γ-titanium monoaluminide by LDA => average DOS within approximately ±0.2 eV of the Fermi level 0.900 states/eV per atom, mean carrier speed at the Fermi energy 3.700 10⁵ m/s
Zr$_{2}$TiAu (P4/mmm, #123), biaxial ε$_{∥}$ = +0.8%, (100) plane by r2SCAN-L => average DOS within approximately ±0.2 eV of the Fermi level 0.920 states/eV per atom, E$_{strain}$ 1.180 meV per atom, avg. in-plane stress (+ = tension) 1.440 GPa
TiWS$_{2}$Te$_{2}$ (P$\bar{6}$m2, #187), uniaxially strained by -1% along [11$\bar{2}$0] by optB88-vdW => computed energy gap 0.00 eV
Ca$_{2}$LaTaO$_{6}$ (R$\bar{3}$, #148), biaxial ε$_{∥}$ = +1.6%, (0001) plane by r2SCAN+rVV10 => E$_{strain}$ 7.008 meV per atom, avg. in-plane stress (+ = tension) 4.825 GPa
tetragonal iron hemiboride (I4/mcm, #140) by PBEsol+SOC => average DOS within approximately ±0.4 eV of the Fermi level 0.823 states/eV per atom, highest spin magnetic moment among all atomic sites 1.891 Bohr magnetons, maximum absolute m$_{orb}$ over all atomic sites 0.048 Bohr magnetons [expt.: ordered moment = 1.9 μB (tetragonal CuAl2-type, for Fe)]
ilmenite-type LiNbO3 (R-3), +2% biaxial strain in the (11-20) plane, other dimensions held by MGGAC => computed minimum direct band gap 4.636 eV [expt.: unstrained LiNbO3 (R3c): smallest direct gap = 4.0 eV (single crystal, 298 K, direct transition)]
WNi$_{3}$Ga$_{2}$ (P4/mmm, #123) by AM05 => E$_{f}$ -0.29 eV per atom
NaLiSc$_{2}$Te$_{4}$ (I$\bar{4}$, #82) by LDA => V/N 34.0 A^3/atom